First-principles data

At the HISS level, a thin film exposing the (001) face of GeO₂ (~10 Å thick, outermost O replaced by Se) shows a calculated electronic band gap of 0.00 eV.
At the PBEsol level, CoFe₁₃Ir₂ in P4/mmm, No. 123 shows a D(E) averaged from about 0.4 eV below to about 0.4 eV above E_F of 0.881 states/eV per atom, a spin polarisation near the Fermi level of 8.58 %, a shear modulus (VRH average) of 96.90 GPa, a Young's modulus (Voigt–Reuss–Hill average) of 251.0 GPa, an elastic stiffness c11 of 293.5 GPa and an elastic stiffness c12 of 165.4 GPa.
At the BLYP level, a thin film exposing the (001) face of Ba₂LaO₃ (slab thickness of about 12 Å, surface indexed in the ordered cell) shows a D(E) averaged from about 0.2 eV below to about 0.2 eV above E_F of 0.313 states/eV per atom.
According to LDA, Hg substituting for Ga (next to 8 Ir and 4 V) in VIr4Ga3 in C2/m (1 in 12) has a D(E) averaged from about 0.4 eV below to about 0.4 eV above E_F of 0.552 states/eV per atom, a spin polarisation near the Fermi level of 13.69 %, a total spin moment m_s of the cell of 0.841 μ_B and a maximum local spin moment of 0.232 μ_B.
At the PBEsol level, Au₂Mg₈Pd in Immm, No. 71 shows a Debye characteristic temperature from elastic data of 264.8 K.
At the r2SCAN level, Al incorporated on the Zn sublattice (site 1 of 3) in CdTe₂Zn in P1, No. 1 (1/6 substitution) (remark: doubtful) shows a ΔE_sub of 1.19 eV.
According to HSE06, As substituting for P in ZrP2O7 in Pnnm (1 in 8) has a lattice constant a of 6.761 Å, a b lattice parameter of 8.459 Å, a c lattice constant of 5.441 Å, a mean dopant–neighbour distance over the 4 closest atoms of 1.667 Å and a relative change in volume per atom of -0.241 %.
At the PBEsol level, Pb incorporated on the Ta sublattice in alpha-CTa₂ in P3̄m1, No. 164 (1/18 substitution) shows a D(E) averaged from about 0.4 eV below to about 0.4 eV above E_F of 0.303 states/eV per atom.
At the HISS level, a Fe₅O₈(110) slab in C2/m, No. 12 (9.5 Å thick layer) shows a magnetic moment per atom of 1.54 μB per atom.
According to r2SCAN, the (001) surface of ScTiNi in Pnma (14.7 Å film) has a work function φ of 2.93 eV.
According to HSE06, C₃Nb₃Ta₂V in P3m1, No. 156 has a D(E) averaged from about 0.4 eV below to about 0.4 eV above E_F of 0.265 states/eV per atom.
According to r2SCAN, a neutral Ca-site vacancy (next to 8 Ca and 6 In) in Ca₄In₃ in R3̄, No. 148 (28-atom supercell, In-rich conditions) has an E_form of -0.48 eV.
At the r2SCAN level, a neutral V vacancy in NbVW2 in F-43m (32-atom cell) shows a D(E) averaged from about 0.4 eV below to about 0.4 eV above E_F of 0.794 states/eV per atom.
According to r2SCAN, a neutral Al-on-In antisite defect in Al₄CuInO₈ in F4̄3m, No. 216 (56-atom supercell) has a mean outward displacement of first-shell atoms from the defect site of -0.201 Å and a displacement d_max of the most displaced host atom of 0.201 Å.
At the PBEsol level, Ga₅NiPdSr in Imm2, No. 44 shows a D(E) averaged from about 0.2 eV below to about 0.2 eV above E_F of 0.297 states/eV per atom, a shear modulus (VRH average) of 42.49 GPa, a Young's modulus (Voigt–Reuss–Hill average) of 108.4 GPa, a Hill-averaged Poisson ratio of 0.275, a polycrystalline longitudinal sound velocity of 4.404 km/s and a transverse acoustic velocity v_T in polycrystalline form of 2.452 km/s.
At the HSE06 level, Cl substituting for C (site 2 of 3) in Nb8C3N5 in Amm2 (1 in 6) shows a D(E) averaged from about 0.4 eV below to about 0.4 eV above E_F of 0.278 states/eV per atom.
According to MACE-MPA-0 (machine-learned potential), Al substituting for Ga in Ag2GaBSe4 in I-4 (1 in 4) has a ΔE_sub of -0.60 eV.
According to HSE06, a MgO₂Zn(100) slab in Pmma, No. 51 (19.1 Å thick layer) has a calculated electronic band gap of 4.04 eV. Experimentally, MgO2Zn (alloy, P63mc) has a band gap of 4.5 eV (film).
At the rev-vdW-DF2 level, Au₅Cu₃Sn₈ in P3m1, No. 156 shows a D(E) averaged from about 0.4 eV below to about 0.4 eV above E_F of 0.346 states/eV per atom.
At the SevenNet-0 (machine-learned potential) level, GeRhZr₄ in I422, No. 97 shows a lowest optical-branch frequency at the BZ center (negative for an imaginary mode) of 56.82 cm-1.
At the PBEsol level, Pt incorporated on the Ni sublattice in HfNiSi₂ in P4/nmm, No. 129 (1/8 substitution) shows a ΔE_sub of 0.01 eV.
At the LDA level, NbMoAl6 in C2/m shows a D(E) averaged from about 0.2 eV below to about 0.2 eV above E_F of 0.378 states/eV per atom, a spin polarisation near the Fermi level of 8.94 % and a maximum local spin moment of 0.206 μ_B.
According to r2SCAN, a CuPt₂(0001) slab in R3̄m, No. 166 (13.2 Å thick layer) has a surface energy γ of 1.02 J m-2.
At the HSE06 level, As incorporated on the S sublattice (5-fold site) in S₃Y₂ in Pnma, No. 62 (8.33% As doping) shows a calculated largest energy gap near the Fermi level of 0.517 eV, a calculated energy separation between the highest filled and lowest empty states of 0.517 eV, a total spin moment m_s of the cell of 1 μ_B and a maximum local spin moment of 0.481 μ_B. In experiments on undoped S3Y2 (monoclinic, P21/m), the band gap is 2.58 eV.
At the MVS level, K2SiF2Br2Cl2 in Fmmm shows an average electron effective mass of 0.64 mₑ.
According to r2SCAN, AuBaO₂ in C2/m, No. 12 has a calculated electronic band gap of 1.58 eV.
According to HLE17, the (010) surface of Ag2SnSe3 in Imm2 (18.9 Å film) has a valence band maximum below the vacuum level of 6.43 eV.
At the PBEsol level, a RhSr₂Zn(112̄0) slab in R3m, No. 160 (4.3 Å thick layer) (remark: doubtful) shows a work function φ of 2.81 eV.
At the DD-r²SCANH level, Ag incorporated on the Cu sublattice in Be₂CuGaSe₄ in I4̄2m, No. 121 (1/4 substitution) shows a calculated largest energy gap near the Fermi level of 2.848 eV and a calculated energy separation between the highest filled and lowest empty states of 2.848 eV.
At the HSE03 level, an AgAu₂RhSc₄(112̄0) slab in R3̄m, No. 166 (7.1 Å thick layer) shows a work function φ of 3.58 eV.
According to r2SCAN, W substituting for V in D022 VPd3 in I4/mmm (1 in 8) (remark: doubtful) has a total spin moment m_s of the cell of 9.285 μ_B.
At the r2SCAN level, a thin film exposing the (100) face of N₃V₄ (~8 Å thick, outermost V replaced by Cr) (remark: doubtful) shows a work function φ of 3.68 eV.